Calculations on a 2D form of In₄Se₃S (+0.8% in-plane biaxial strain) with PBE (remark: doubtful) yield an ionization potential of 5.9 eV.
With SevenNet-0 (machine-learned potential), we obtain for half-Heusler HfNiSi (under biaxial strain of +3% in the (001) plane) an energy relative to the unstrained cell of 19.96 meV/atom and a mean in-plane stress, positive in tension of 6.436 GPa.
Calculations on In₂AlNAs₂ in Imm2 with PBE yield a volume of 22 Å³ per atom.
With PBEsol, we obtain for Cs2InSbBr6 in Fm-3m (-2% biaxial strain in the (111) plane) a volume of 38 Å³ per atom.
With GFN1-xTB (tight binding), we obtain for Ga₂InP₂As in Imm2 (remark: without LO-TO splitting) a top optical phonon of 345 cm⁻¹.
With PBEsol, we obtain for BaSr2Hf3O9 in P4/mmm a density of 7.895 g/cm³, a mean distance to the nearest neighbour of 2.219 Å, a lattice constant a of 4.113 Å, a lattice constant c of 12.34 Å and a mean distance from the Hf site to its 6 nearest neighbours of 2.056 Å.
With PW91, we obtain for LuIn₃ in Pm3̄m a volume of 25 Å³ per atom. Measurements on LuIn3 (Pm-3m) find a volume of 23.59 Å³/atom (diffraction).
Calculations on Mo3Al in Immm (+1.5% shear strain between [010] and [001]) with PET-OMAD-S (machine-learned potential) yield an energy relative to the unstrained cell of 0.608 meV/atom and a shear stress of 0.871 GPa.
Calculations on titanium monosilicide (TiSi) in Cmmm with PBE yield a lowest optical phonon at the zone centre (negative if imaginary) of 117.2 cm⁻¹.
Calculations on titanium orthosilicate (TiSiO₄) in P2 (-1.5% axial strain in the [001] direction) with PBEsol yield a lowest optical phonon at the zone centre (negative if imaginary) of 35.23 cm⁻¹.
With PBE+U, we obtain for K₂AgNiF₆ in Fm3̄m a lattice constant a of 8.462 Å.
With PBEsol, we obtain for Ta2WMo2 in I4mm a volume of 16 Å³ per atom.
With PBEsol, we obtain for Li2NbVO6 in R3 a density of 4.092 g/cm³, a mean distance to the nearest neighbour of 1.854 Å, a lattice constant a of 5.038 Å, a lattice constant c of 14.05 Å and a mean distance from the V site to its 6 nearest neighbours of 1.904 Å.
With PBEsol, we obtain for Al₃AsSb₂ in I4̄m2 a volume of 27 Å³ per atom.
With PBEsol, we obtain for LaBi₃ in Pm3̄m a density of states within about 0.2 eV of the Fermi level of 0.561 states/eV per atom.
With MACE-MPA-0 (machine-learned potential), we obtain for BaCaZr₂O₆ in P4/mmm an energy relative to the Amm2 structure of 24.15 meV/atom.